compound  space group  system  theory  remark  result  expt.
tetragonal Pb<sub>2</sub>GaVO<sub>6</sub>  P4/mmm, no. 123  -  vdW-DF-cx  doubtful: the k-mesh, or the interpolation on it, may be too coarse  average DOS within approximately ±0.2 eV of the Fermi level 0.054 states/eV per atom  -
rock salt thallium monobromide  Fm-3m, no. 225  on the lattice of TlCl  WC  -  computed bandgap energy 1.78 eV  unstrained TlBr (Pm-3m): band gap = 2.8 eV
orthorhombic triiron carbide  Pnma, no. 62  -2.4% biaxial strain in the (001) plane  revPBE  -  average DOS within approximately ±0.4 eV of the Fermi level 0.838 states/eV per atom; spin polarization around the Fermi energy -13.01 %; maximum spin magnetic moment on a single atom 1.887 μ_B  -
monoclinic ordered Sn<sub>0.25</sub>Ge<sub>0.75</sub>Te  Pm, no. 6  -  rev-vdW-DF2  -  a 4.573 Å; unit-cell edge length b 4.267 Å; c 11.91 Å; ρ<sub>calc</sub> 6.053 g/cc; average distance from each atom to its closest neighbor 2.814 Å; cell angle beta (conventional cell) 91.08 deg  -
TaNbCN  Amm2  started as Pm  DFT (PBEsol)  -  formation energy -0.92 eV per atom  -
monoclinic SbTaBr<sub>8</sub>  P2/m, no. 10  -  SevenNet-0+D3(BJ) (machine-learned potential)  -  formation energy -0.99 eV per atom  -
tetragonal ordered In<sub>0.25</sub>Ga<sub>0.75</sub>N  P-4m2, no. 115  -1.2% biaxial strain in the (001) plane  DFT (PBEsol)  -  strain energy 2.609 meV per atom; mean biaxial stress (tension positive) -2.779 GPa  -
tetragonal TaVO<sub>5</sub>  I4mm, no. 107  at 8 GPa  DFT (PBE)  -  computed lowest direct bandgap 0.323 eV  -
trigonal ordered WSe<sub>1.25</sub>Te<sub>0.75</sub>  P3m1, no. 156  +1.5% biaxial strain in the (0001) plane  PBE+D3(BJ)  -  a 3.411 Å; c 26.12 Å; ρ<sub>calc</sub> 9.547 g/cc; average distance from each atom to its closest neighbor 2.596 Å; shortest Se–X distance (X in the first shell) 2.552 Å; distance from selenium to the furthest atom in its first coordination sphere 2.562 Å  -
GaAl2As3  Cmcm  at 6 GPa  DFT (PBE)  -  mean atomic volume 21.1 Å^3/atom  -
rhombohedral ordered Zr<sub>0.5</sub>Ti<sub>0.5</sub>S<sub>2</sub>  R-3m, no. 166  -  MACE-MPA-0 (machine-learned potential)  -  mean atomic volume 17.3 Å^3/atom  -
hexagonal Ta<sub>2</sub>RuN<sub>3</sub>  P-6, no. 174  -  DFT (r2SCAN)  -  mean atomic volume 11.3 Å^3/atom  -
orthorhombic Pb<sub>2</sub>Zn<sub>3</sub>S<sub>4</sub>Se  Imm2, no. 44  -  DFT (PBEsol)  -  mean atomic volume 24.8 Å^3/atom  -
face-centered cubic platinum  -  -  PBEsol+SOC  -  average DOS within approximately ±0.2 eV of the Fermi level 1.586 states/eV per atom; ⟨v<sub>F</sub>⟩ 4.049 10⁵ m/s  -
MoSSe  -  nanosheet  hybrid DFT (HSE06)  -  computed bandgap energy 2.25 eV  -
cubic ordered InSb<sub>0.25</sub>P<sub>0.75</sub>  P-43m, no. 215  on the lattice of In4SbAs3  r2SCAN+D3(BJ)-ATM  -  shear modulus (VRH average) 28.42 GPa; Hill-averaged Young's modulus 69.77 GPa; C11 69.33 GPa; C12 29.40 GPa; C44 36.00 GPa; ν<sub>H</sub> 0.228  -
hexagonal ordered Hf<sub>0.5</sub>Ti<sub>0.5</sub>N  P-6m2, no. 187  -  DFT-LDA  -  average DOS within approximately ±0.2 eV of the Fermi level 0.283 states/eV per atom  -
ScInN2  P-6m2  +3.6% uniaxial strain along [0001]  DFT (PBE)  -  mean atomic volume 14.6 Å^3/atom  -
monoclinic ordered SnGe<sub>0.5</sub>Si<sub>1.5</sub>N<sub>4</sub>  Pm, no. 6  -3% biaxial strain in the (010) plane, other dimensions held  DFT (PBE)  doubtful  hole eff. mass (directional harmonic avg.) 1.828 mₑ; strain energy 26.06 meV per atom  -
rhombohedral AuInSSe  R3m, no. 160  at 4 GPa  PET-MAD-S 1.6 (machine-learned potential)  -  mean atomic volume 20.1 Å^3/atom  -
Zn2SnO4  Pbam  +1% biaxial strain in the (001) plane  DFT (PBEsol)  -  mean atomic volume 11.8 Å^3/atom  -
orthorhombic ordered Cd<sub>0.5</sub>Hg<sub>0.5</sub>S<sub>0.25</sub>Se<sub>0.25</sub>Te<sub>0.5</sub>  Pmm2, no. 25  -  Stillinger-Weber (force field)  -  bulk elastic modulus 49 GPa  -
rhombohedral CrMoC<sub>2</sub>  R-3m, no. 166  -2% biaxial strain in the (0001) plane  DFT (PBE)  -  a 2.972 Å; c 14.78 Å; ρ<sub>calc</sub> 7.576 g/cc; average distance from each atom to its closest neighbor 2.090 Å; shortest Mo–X distance (X in the first shell) 2.161 Å; distance from molybdenum to the furthest atom in its first coordination sphere 2.161 Å  -
trigonal Sn<sub>2</sub>Pb<sub>3</sub>Si<sub>3</sub>  P3m1, no. 156  -  MS2  doubtful: it includes the strain energy of another functional's geometry  formation energy 0.27 eV per atom  -
GaAl2N3  P3m1  +2% biaxial strain in the (0001) plane  PBE+D3(BJ)  -  strain energy 11.71 meV per atom; mean biaxial stress (tension positive) 8.708 GPa  -
Ti2VS2Se4  P3m1  -  DFT-LDA  -  magnetic moment 0.08 μ_B/atom  -
rhombohedral Co<sub>3</sub>NiSi<sub>4</sub>  R3, no. 146  -  DFT (PBEsol)  doubtful: it includes the strain energy of another functional's geometry  formation energy -0.67 eV per atom  -
tetragonal ordered Ba<sub>0.5</sub>Ca<sub>0.5</sub>TiO<sub>3</sub>  P4/mmm, no. 123  at 8 GPa  GLLB-SC  -  CBM effective mass 0.72 mₑ  -
kappa-Fe<sub>3</sub>AlC  Pm-3m, no. 221  -  rev-vdW-DF2  -  mean atomic volume 10.4 Å^3/atom  -
tetragonal BaSnZr<sub>2</sub>O<sub>6</sub>  P4/mmm, no. 123  -  HSE06@PBE  -  computed bandgap energy 4.29 eV  -
ZrGeO4  Pmc21  -  rigid-ion Morse (force field)  doubtful: it relaxed to a cell whose proportions differ from the given one's by over 8%  mean atomic volume 11.5 Å^3/atom  ZrGeO4 (I41/a): volume = 10.41 Å³/atom (diffraction)
trigonal ordered Al<sub>0.5</sub>In<sub>0.5</sub>GaO<sub>3</sub>  P-3m1, no. 164  -1% biaxial strain in the (0001) plane  GLLB-SC  doubtful  hole eff. mass (directional harmonic avg.) 1.972 mₑ  -